Calculated properties

According to DFT (LDA), GeSi3Sn2 [I-4m2] (+2% biaxial strain parallel to (001)) has a cell volume per atom of 24.9 Å3/atom.
According to DFT-HSE06, Ag2Au2Nb [Cm] has a cell volume per atom of 17.3 Å3/atom.
At the DFT-PBEsol level, In4N3P [Pm] shows a cell volume per atom of 17.6 Å3/atom.
At the r2SCAN+SOC level, Nb4Rh4SbSn3 [P-43m] (+0.5% biaxial strain parallel to (111)) shows a cell volume per atom of 19.7 Å3/atom.
According to DFT-PBEsol, NbRhSi [F-43m] has a cell volume per atom of 16.6 Å3/atom. In experiments on NbRhSi (Pnma), the volume is 14.48 Å³/atom (diffraction).
At the DFT-PBEsol level, CMnY2Zn [P4/mmm] shows a cell volume per atom of 17.7 Å3/atom.
According to DFT-PBEsol, AlGaN3Sc [I4mm] (+0.8% uniaxial strain parallel to [001]) has a cell volume per atom of 9.8 Å3/atom.
According to DFT-HSE06, BiO2Y2 [I4/mmm] (-1.2% biaxial strain parallel to (100)) has a cell volume per atom of 19.8 Å3/atom.
According to DFT-HSE06, CaF6NaY [P3] has a cell volume per atom of 12.3 Å3/atom.
At the SevenNet-l3i5 (machine-learned potential) level, B2NbSc [Amm2] shows a cell volume per atom of 12.4 Å3/atom.
At the rVV10 level, GeO8SiSn2 [I-4m2] shows a cell volume per atom of 11.6 Å3/atom.
According to rev-vdW-DF2, 1T-HfS2 [P-3m1] (-0.75% biaxial strain in the (0001) plane) has a cell volume per atom of 21.7 Å3/atom.
According to AM05, Al2Co3Cu [P4mm] (+3% biaxial strain parallel to (001)) has a cell volume per atom of 11.6 Å3/atom.
At the PET-MAD-S 1.6 (machine-learned potential) level, PdScSi [P6_3/mmc] shows a cell volume per atom of 16.5 Å3/atom.
At the DFT (LDA) level, CuNiTe [F-43m] shows a cell volume per atom of 15.7 Å3/atom.
According to DFT-PBEsol, AgBi3S6 [P-1] (+1.6% uniaxial strain parallel to [010]) has a cell volume per atom of 23.9 Å3/atom.
At the r2SCAN+D3(BJ) level, O5SiW [C2/c] shows a cell volume per atom of 12.3 Å3/atom.
At the DFT-PBEsol level, C3NTi4 [P4/mmm] shows a cell volume per atom of 9.7 Å3/atom.
At the BLYP level, Co2Ge2In [P-3m1] shows a cell volume per atom of 16.9 Å3/atom.
At the r2SCAN+rVV10 level, ordered Mg0.2Zn0.8S [R3m] shows a cell volume per atom of 20.0 Å3/atom.
At the r2SCAN+D3(BJ) level, O6PtSrTe [P312] (-4.5% biaxial strain parallel to (0001)) shows a cell volume per atom of 13.5 Å3/atom.
According to rVV10, Bi2S2Te [C2/m] (+1.5% uniaxial strain along [100]) (remark: doubtful: it relaxed to a cell whose proportions differ from the given one's by over 8%) has a cell volume per atom of 29.8 Å3/atom.
According to DFT-r2SCAN, MgN4Sc2Si [I-42m] has a cell volume per atom of 12.6 Å3/atom.
According to DFT-PBEsol, CSi9 [R3m] has a cell volume per atom of 18.1 Å3/atom.
According to r2SCAN+D4, Mg2NaP2Rb [P4mm] has a cell volume per atom of 24.9 Å3/atom.
At the DFT-PBEsol level, FeNaS3 [R-3] shows a cell volume per atom of 18.6 Å3/atom.
At the GFN1-xTB (tight binding) level, Al2Ga2P3Sb [P3m1] shows a cell volume per atom of 23.0 Å3/atom.
At the OFR2 level, As2CuGa3Se2 [P-4m2] shows a cell volume per atom of 21.9 Å3/atom.
At the DFT (LDA) level, Al2BP3 [Imm2] (+0.75% biaxial strain parallel to (001)) shows a cell volume per atom of 17.0 Å3/atom.
According to DFT-r2SCAN, ordered La3As1.5P0.5 [Cm] (+0.5% uniaxial strain parallel to [100]) has a cell volume per atom of 33.7 Å3/atom.
At the DFT (LDA) level, CaF6LuNa [P3] shows a cell volume per atom of 11.2 Å3/atom.
At the DFT-PBEsol level, Cd4PbSeTe4 [R3m] shows a cell volume per atom of 34.9 Å3/atom.